Calculations on MoTi15AuY15O56 [#166] with r2SCAN meta-GGA yield a cell volume per atom of 11.8 Å³/atom.

With r2SCAN meta-GGA, we obtain for NiVSi [#62] a formation energy per atom of -0.62 eV per atom.

With r²SCAN+rVV10, we obtain for Be3CdSe4 [#121] a formation energy per atom of -0.84 eV per atom.

Calculations on Ta8Si9As7 [#99] with r2SCAN meta-GGA yield a cell volume per atom of 16.0 Å³/atom.

Calculations on TlKI4 [#107] with G₀W₀@r²SCAN (with r²SCAN's spin-orbit coupling added) yield a calculated lowest direct energy gap at the G0W0 level including spin–orbit interaction of 2.58 eV and a calculated ΔE_g (direct minus fundamental, SOC-corrected G0W0) of 0.02 eV.

With r²SCAN+rVV10, we obtain for the (100) surface of InAlSe2 [C2/c] (remark: perhaps lowered by a distortion) an E_surf of 0.19 J m⁻².

Calculations on NbHf4Mg3N8 [#115] with r2SCAN meta-GGA yield a crystal density of 9.32 g cm⁻³, an energy relative to the most stable decomposition products of 21 meV per atom, an E_coh per atom of 6.37 eV per atom and a density of states at the Fermi level of 0.09 per eV per atom.

Calculations on NaSr6O8 [#14] with r2SCAN meta-GGA yield a cell volume per atom of 16.3 Å³/atom.

Calculations on the (001) surface of TaNi [P4/nmm] (no spin) with r2SCAN meta-GGA yield a work function of 4.94 eV.

Calculations on Ag7Ga8MoTe4S12 [P1] with r²SCANh yield a net magnetization of 0.00 μB per atom.

Calculations on a Cu interstitial defect (Cu_i) in In4Se5S [#119] with r2SCAN meta-GGA yield a ΔV_rel(Cu_i) of -1.0 Å³ and a net spin moment change of the simulation cell after inserting one copper atom of 0.00 Bohr magnetons.

With r2SCAN meta-GGA, we obtain for W11OsAl8O48 [#3] (non-spin-polarized) a crystal density of 5.09 g cm⁻³ and an E_coh per atom of 6.34 eV per atom.

With r²SCAN+rVV10, we obtain for CsTh2Zr3N6 [P-3m1] a G of 83 GPa and an E of 211 GPa.

With r²SCAN+rVV10, we obtain for Ba5Sb4Te3 [#164] a B_0 of 35 GPa.

With r2SCAN meta-GGA, we obtain for Ti7V2PbSnC8 [P3m1] (face: (0 1 7)) a mean surface energy of the equilibrium morphology of 0.57 J m⁻², a Wulff area fraction of the main facet family of 71 %, a flatness of the equilibrium crystal shape of 5.54, an equilibrium crystal shape (ECS) elongation of 1, a sphericity of the equilibrium crystal shape of 0.56 and a formation energy of a 5-nanometer particle of -0.665 eV per atom.

With r2SCAN meta-GGA, we obtain for ZnH2O [#198] a net magnetization of 0.00 μB per atom.

Calculations on FeHS2O8 [#1] with r²SCAN+U+rVV10 yield a cell volume per atom of 12.1 Å³/atom.

Calculations on SnIrTa [#216] with HSE06 hybrid DFT yield a calculated minimum direct energy gap of 2.34 eV, a calculated band gap with SOC of 1.54 eV, a crystal density of 13.86 g cm⁻³ and an energy relative to the most stable decomposition products of -194 meV per atom. Experimentally, it has a smallest direct gap of 2.4 eV (powder, diffuse reflectance) and an optical gap of 2.4 eV (diffuse reflectance).

Calculations on the (110) surface of dirhenium heptoxide [#36] with r2SCAN meta-GGA (remark: perhaps lowered by a distortion) yield an E_surf of 0.09 J m⁻².

Calculations on BaCaCdGa2GeO8 [Pc] with r2SCAN meta-GGA yield a crystal density of 5.14 g cm⁻³, an energy relative to the most stable decomposition products of 48 meV per atom and an E_coh per atom of 4.93 eV per atom.

Calculations on Ag11Sb [#12] with r2SCAN meta-GGA yield a crystal density of 10.02 g cm⁻³, an energy relative to the most stable decomposition products of 26 meV per atom, an E_coh per atom of 2.82 eV per atom and a density of states at the Fermi level of 0.25 per eV per atom.

With G₀W₀@r²SCAN, we obtain for InGaF6 [R-3] a calculated E_g^QP (G₀W₀) of 9.19 eV.

With r2SCAN meta-GGA, we obtain for Tc7Np4Ge6 [#229] a maximum atomic magnetic moment μ_max of 2.88 Bohr magnetons, a magnetization of 0.32 T, a spin polarization ratio at the Fermi energy (absolute value) of 44 % and an E(lowest non-FM order) − E(FM) of 67 meV per magnetic atom.

Calculations on Zr4CsN5 [#166] with r2SCAN meta-GGA yield a crystal density of 6.65 g cm⁻³, an energy relative to the most stable decomposition products of 41 meV per atom, an E_coh per atom of 6.36 eV per atom and a density of states at the Fermi level of 0.20 per eV per atom.

With r2SCAN meta-GGA, we obtain for Zr6Sc6Sr2BaSb6S3 [#59] a cell volume per atom of 24.6 Å³/atom.

Calculations on In8Ge7O28C [#6] with HSE06 hybrid DFT yield a calculated bandgap of 3.56 eV.

With r2SCAN meta-GGA, we obtain for BiMn3IO24Se7 [#1] a maximum atomic magnetic moment μ_max of 2.48 Bohr magnetons, a magnetization of 0.00 T and an E(lowest non-FM order) − E(FM) of -2 meV per magnetic atom.

With r2SCAN meta-GGA, we obtain for the (100) surface of cubic lead titanium oxide [#221] an ionization energy of 5.61 eV. Experiment gives PbTiO3 (P4mm) an ionisation energy of 6.9 eV (valence band maximum relative to vacuum).

With the study of a defect (r²SCAN+rVV10, along one configuration coordinate), we obtain for Sb replacing Te (Sb_Te) in beryllium telluride [#186] a RT width of the acceptor PL band of 0.31 eV and a Huang-Rhys factor of the defect of 4.8.

Calculations on TlInSe2 [I-42d] with r²SCAN+rVV10 yield a cell volume per atom of 30.5 Å³/atom. When TlInSe2 (I4/mcm) is measured, the volume is 27.90 Å³/atom (diffraction).

With DFT (PBEsol), we obtain for Zr2Ta3C4Bi2 [#164] a G of 61 GPa and an E of 155 GPa.

With DFT-LDA, we obtain for the (11-20) surface of IrPd11Au4Sn13Sb3 [P3m1] (remark: perhaps lowered by a distortion) an E_surf of 1.15 J m⁻².